First-principles data

[PW91] B4CrFe (#187), +2% uniaxial deformation along [1-100], cell otherwise fixed: density of states within about 0.2 eV of the Fermi energy = 0.486 states/eV per atom
[DFT (LDA)] Al2CoRh (#123), +0.75% uniaxial strain parallel to [100]: density of states within about 0.2 eV of the Fermi energy = 0.395 states/eV per atom, mean magnitude of the group velocity on the Fermi surface = 3.677 10⁵ m/s
[r2SCAN+rVV10] MoReS3Se (#156): density of states within about 0.2 eV of the Fermi energy = 0.403 states/eV per atom
[WC] rock salt hafnium nitride: density of states within about 0.2 eV of the Fermi energy = 0.313 states/eV per atom, mean magnitude of the group velocity on the Fermi surface = 10.70 10⁵ m/s, arithmetic mean of the Voigt and Reuss shear moduli = 170.3 GPa, polycrystalline Young's modulus (Hill) = 426.3 GPa, elastic stiffness coefficient c11 = 628.0 GPa, elastic stiffness coefficient c12 = 115.3 GPa; vs observed: shear modulus 202 GPa (cubic), Young's modulus 420 GPa (ceramic, 298 K, 5% porosity), C11 679 GPa (rock salt), C12 119 GPa (rock salt)
[DFT (PBEsol)] NiHgF3 (Pm-3m): density of states within about 0.2 eV of the Fermi energy = 0.521 states/eV per atom, spin polarisation in the vicinity of the Fermi level = -11.08 %, largest local magnetic moment (spin contribution) = 1.676 μ_B
[DFT (r2SCAN)] nickel disilicide (NiSi2) (#225), -3% uniaxial deformation along [110], cell otherwise fixed: density of states within about 0.2 eV of the Fermi energy = 0.270 states/eV per atom, mean magnitude of the group velocity on the Fermi surface = 6.422 10⁵ m/s
[DFT (r2SCAN)] Zn6SnGe (Pmm2): density of states within about 0.2 eV of the Fermi energy = 0.312 states/eV per atom
[rSCAN] Au5Ba (#191), +1.5% uniaxial strain parallel to [1-100] (remark: doubtful: the k-mesh, or the interpolation on it, may be too coarse): density of states within about 0.2 eV of the Fermi energy = 0.445 states/eV per atom
[DFT (PBEsol)] Te (Pm-3m), -1.5% biaxial strain in the (110) plane: density of states within about 0.2 eV of the Fermi energy = 0.555 states/eV per atom, average in-plane stress (tensile positive) = -1.257 GPa
[DFT (r2SCAN)] CTaZr (#156): density of states within about 0.2 eV of the Fermi energy = 0.927 states/eV per atom, mean magnitude of the group velocity on the Fermi surface = 3.004 10⁵ m/s
[DFT (r2SCAN)] Bi2Co3In2Pd3 (#25): density of states within about 0.2 eV of the Fermi energy = 0.565 states/eV per atom, spin polarisation in the vicinity of the Fermi level = -16.64 %, largest local magnetic moment (spin contribution) = 1.737 μ_B
[DFT (PBEsol)] Li3SnZn (#160), +3.6% uniaxial deformation along [0001], cell otherwise fixed: density of states within about 0.2 eV of the Fermi energy = 0.217 states/eV per atom
[rSCAN] NNbSiV (#160): density of states within about 0.2 eV of the Fermi energy = 0.909 states/eV per atom, mean magnitude of the group velocity on the Fermi surface = 3.055 10⁵ m/s
[DFT (PBE)] PdCo5 (P-6m2), +2.4% biaxial strain in the (11-20) plane, other dimensions held: density of states within about 0.2 eV of the Fermi energy = 1.015 states/eV per atom, spin polarisation in the vicinity of the Fermi level = -67.32 %, largest local magnetic moment (spin contribution) = 1.807 μ_B, average in-plane stress (tensile positive) = 9.617 GPa
[vdW-DF-C09] AlBSb2 (#160), (0001) biaxial strain, ε = +0.5% (remark: doubtful: the average over energy may be far from the value at the Fermi level itself, and can even change the other way): density of states within about 0.2 eV of the Fermi energy = 0.034 states/eV per atom
[r2SCAN+rVV10] Ni3Cu3Sn2 (Pmm2): density of states within about 0.2 eV of the Fermi energy = 0.515 states/eV per atom
[LDA (VWN)] PtSe4Ti (#164): density of states within about 0.2 eV of the Fermi energy = 0.306 states/eV per atom
[LAK] InTi (#123), +0.75% uniaxial strain parallel to [100]: density of states within about 0.2 eV of the Fermi energy = 0.651 states/eV per atom, mean magnitude of the group velocity on the Fermi surface = 4.404 10⁵ m/s
[DFT (r2SCAN)] L12 Fe3Pt (Pm-3m): density of states within about 0.2 eV of the Fermi energy = 0.952 states/eV per atom, mean magnitude of the group velocity on the Fermi surface = 3.024 10⁵ m/s, spin polarisation in the vicinity of the Fermi level = -74.27 %, largest local magnetic moment (spin contribution) = 3.062 μ_B; vs observed: ordered moment 2.7 μB (for Fe)
[DFT (LDA)] hafnium trichloride (HfCl3) (#193), at a pressure of 1 GPa (remark: doubtful): density of states within about 0.2 eV of the Fermi energy = 0.363 states/eV per atom
[DFT (PBEsol)] C2N2Ta3W (#8), (100) biaxial strain, ε = +1.2%: density of states within about 0.2 eV of the Fermi energy = 0.380 states/eV per atom, elastic strain energy = 7.814 meV atom⁻¹, average in-plane stress (tensile positive) = 9.425 GPa
[r2SCAN+rVV10] CN4Nb3Ta2 (#8): density of states within about 0.2 eV of the Fermi energy = 0.306 states/eV per atom
[DFT (r2SCAN)] WSiO4 (F-43m): density of states within about 0.2 eV of the Fermi energy = 0.905 states/eV per atom
[DFT (PBE)] BiPd (#166): density of states within about 0.2 eV of the Fermi energy = 0.458 states/eV per atom, mean magnitude of the group velocity on the Fermi surface = 8.963 10⁵ m/s, relative energy E_rel (reference: Cmc21 structure) = 150.2 meV atom⁻¹